DFT results

## (100) TaCo4Al3 surface in I4/mmm, thickness t = 10.2 Å
PBEsol results
workfunction: 4.81 eV

## Li2CdSiS4 in I-4, (100) surface, 8.4 Å film
HISS results
remark: doubtful: it includes the strain energy of another functional's geometry
surface energy γ: 0.60 J/m^2

## Mg3HfPd4 in P4/mmm, (110) surface, 4.6 Å film
WC results
workfunction: 3.69 eV

## ScPtGe in Pnma, (001) surface, 11.1 Å film
r²SCAN results
surface energy γ: 1.80 J/m^2

## Au4GaSnSb2 in I4/mmm
r²SCAN results
lattice parameter along the a axis: 5.635 Å
lattice constant c: 11.24 Å

## Cs3TaS2Se2 in Fmm2
PBEsol results
remark: doubtful
hole effective mass mh* harmonically averaged over directions: 2.201 m_e

## (111) Mg2Sc6N surface in Fm-3m, thickness t = 15.7 Å
HSE06 results
remark: doubtful: it includes the strain energy of another functional's geometry
surface energy γ: 1.25 J/m^2

## CaGe2O5 in P-1, C_O defect (site 4 of 5), 10% C-doped
BLYP results
computed largest gap near EF: 1.189 eV
computed HOMO-LUMO energy gap ΔEHL: 1.189 eV

## MgAlGaS2Se2 in P1
PET-OMAD-S (machine-learned potential) results
energy of mixing ΔE_mix (reference states: MgGa2S2Se2 and MgAl2S2Se2, both in space group P1): -0.493 meV per atom

## Pt3Ge2Si2 in C2/m, (001) surface, 5.0 Å film
PBEsol results
remark: doubtful
density of states within about 0.2 eV of the Fermi energy: 0.593 states/eV per atom

## In3Se2S in C2/m, neutral Se-on-S antisite, 36-atom cell
RS-DDH results
computed largest gap near EF: 1.661 eV
computed HOMO-LUMO energy gap ΔEHL: 1.661 eV

## Mo4SSe3Te4 in P1, v_Mo^{×} defect (next to 2 S, 2 Se and 2 Te), 24-site supercell
r2SCAN+rVV10 results
computed HOMO-LUMO energy gap ΔEHL: 0.195 eV

## (010) Cr5NiS8 surface in P-1, thickness t = 10.3 Å
PBEsol results
remark: not the ground state; doubtful
mean NN distance: 2.170 Å
distance between the top and bottom atomic planes of the slab: 9.699 Å
minimum nearest-neighbour distance: 2.079 Å

## C14 Be2W in P63/mmc, neutral W vacancy, 36-atom cell, Be-rich
SOGGA results
remark: doubtful: it includes the strain energy of another functional's geometry
defect formation enthalpy ΔHf: 3.63 eV

## delafossite AgAlO2 in R-3m, Ru_Ag defect, 1 out of 7
r2SCAN+rVV10 results
remark: doubtful: differences from other cells or methods may come from unequal k-meshes, smearings or other settings
highest spin moment of any atom: 1.726 μB

## (11-20) GaB3N3P surface in P3m1, thickness t = 5.8 Å
PBEsol results
surface energy γ: -0.54 J/m^2

## InSb-IV in Cmcm, Ca substituting for In (site 2 of 2), 16.7% Ca
PBEsol results
lattice parameter along the a axis: 6.040 Å
b lattice parameter: 6.132 Å
lattice constant c: 18.18 Å
⟨d⟩ from the doped site to its 8 NNs: 3.212 Å
per-atom volume change ΔV/V0: 3.962 %

## GeSi5 in P2/c, neutral Si vacancy (site 2 of 3), 48-atom cell
rev-vdW-DF2 results
computed HOMO-LUMO energy gap ΔEHL: 0.000 eV

## PtPd3Te8 in C2/m, Pt_Pd^{×} defect (site 2 of 2), 36-atom supercell, referenced to the pure elements
r²SCAN results
defect formation enthalpy ΔHf: -0.27 eV

## (0001) Mg2PdAl surface in P63/mmc, thickness t = 4.3 Å
HSE06 results
density of states within about 0.2 eV of the Fermi energy: 0.228 states/eV per atom

## La2CuZn4Ga3 in C222, Ag_Zn defect (site 3 of 3), 1 out of 12
r2SCAN+D3(BJ)-ATM results
substitutional energy: 0.37 eV

## ZnTe in P6422, Ca_Zn defect, 1 out of 12
r²SCAN results
computed largest gap near EF: 0.981 eV
computed HOMO-LUMO energy gap ΔEHL: 0.981 eV
measured: undoped ZnTe (F-43m): band gap 2.39 eV (2 K)

## Ti5Se8 in C2/m, neutral Ti vacancy (site 2 of 3), 26-atom cell, Se-rich
PBEsol results
defect formation enthalpy ΔHf: 0.38 eV

## (0001) 1T-Li2NiO2 surface, thickness t = 14.8 Å
PBEsol results
net spin moment: 0.40 Bohr magnetons per atom